Computed values

1. Ta₁₁Nb(010) in Cmmm, orthorhombic, 7.0 Å thick film: HSE06 vacuum work function 4.96 eV
2. Hf₂TiPtS₈ in P2/m, monoclinic: r2SCAN+D3(BJ) (remark: doubtful) electron effective mass m* 0.72 m_e
3. α-nickel molybdate: BLYP (remark: doubtful: it includes the strain energy of another functional's geometry) ΔHf -1.68 eV per atom; vs observed: formation enthalpy = -251.3 kcal/mol, or -1.816 eV/atom (298 K)
4. CaCu2Si in P63/mmc, (10-10) surface, 10.5 Å film: MGGAC vacuum work function 3.41 eV
5. HfSnS4 in C2/m, Ti substituting for Sn, 1 in 6: rVV10 substitution energy -2.87 eV
6. RbO₂ (rubidium superoxide) in C2/c, monoclinic, (010) facet, 9.0 Å thick film: HSE06 (remark: doubtful: it includes the strain energy of another functional's geometry) surface energy 0.17 J/m^2
7. GeS (germanium monosulfide) in P6₃mc, hexagonal, 2D form, 3-layer: HISS computed electronic band gap 0.67 eV; vs observed: GeS (Pnma): band gap = 1.6 eV (nanostructure, 60 layers, absorption edge)
8. Mo₅Ag(110) in C2/m, monoclinic, 7.7 Å thick film: EAM (force field) surface energy 2.28 J/m^2
9. MgPdF₆(10-10) in R-3, rhombohedral, 7.2 Å thick film: SG4 (remark: doubtful: it includes the strain energy of another functional's geometry) surface energy 1.03 J/m^2
10. BaCo₂Si₂ in I4/mmm, tetragonal: MACE-MPA-0 (machine-learned potential) shear modulus (VRH average) 40.73 GPa, isotropic Young's modulus in the Voigt–Reuss–Hill (VRH) scheme 104.4 GPa, stiffness matrix element C11 147.5 GPa, stiffness matrix element C12 35.74 GPa, stiffness matrix element C13 64.00 GPa, stiffness matrix element C33 98.29 GPa
11. Ge3SiC4 in Cm, (010) surface, 13.0 Å film: PBEsol average nearest-neighbor distance 1.759 Å, film thickness (nucleus to nucleus) 12.43 Å, shortest interatomic distance d_min 1.405 Å
12. Ca₂Pd₃AuSi₄ in P-4m2, tetragonal, Cd at the Au position (Cd_Au), substitution level 1/4: r2SCAN cell length a 4.238 Å, c-axis lattice parameter 9.921 Å, average bond length at the dopant site (4 nearest neighbors) 2.601 Å, volume change per atom 0.554 %